Computed values

crystal	space group	system	functional	remark	result	experimental value
HfAuAl	F-43m	-	PBEsol	doubtful	average high-frequency dielectric constant 21.06; directionally averaged long-wavelength refractive index 4.589	-
KNa2TlBr3Cl	Pm	-	SCAN	-	hole effective mass (harmonic mean over directions) 1.692 m_e	-
Y2VSbO8	I-4m2	on the lattice of Y2VAsO8	DD-RSH-CAM	-	calculated band gap E_g 7.00 eV	-
Ca2Zn2S3Se	Pm	-	AM05	-	electron band mass 0.38 m_e	-
B2 RhAl	Pm-3m	-3% biaxial strain in the (110) plane	HSE03	-	cell volume per atom 12.6 Å3/atom	-
Y2Au2Ga	Cmmm	-	PBEsol	-	ΔH_f -0.78 eV per atom	-
Sc4HfCu	P4/mmm	-	PBEsol	-	electron-phonon resistivity at 300 K 88.0 μΩ-cm	-
delafossite PdCoO2	R-3m	-	PBEsol	-	incompressibility 233 GPa	bulk modulus 224 GPa (3-layer polytype, powder, high-pressure XRD to 10 GPa)
ordered Mg0.5Cd0.5ZnZr	Imma	-	r²SCAN	-	density of states N(E) averaged over approximately E_F ± 0.4 eV 0.508 states/eV per atom; maximum phonon frequency at Γ (simulation cell) 247.4 cm⁻¹; excess enthalpy over a mechanical mixture of P4/nmm MgZrZn and P4/nmm CdZrZn -21.66 meV per atom	-
TaWMo4	Cmmm	-1% biaxial strain in the (010) plane	EAM (force field)	-	cell volume per atom 15.9 Å3/atom	-
ordered Ga0.4Al0.6N	I4/mmm	-	PBE0	-	calculated band gap E_g 4.12 eV	Ga0.4Al0.6N (alloy, wurtzite, P63mc): band gap 4.72 eV (film, 295 K, optical transmission)
Nb3Sb	Pm-3n	-	r²SCAN	-	cell volume per atom 18.4 Å3/atom	volume 18.24 Å³/atom (diffraction)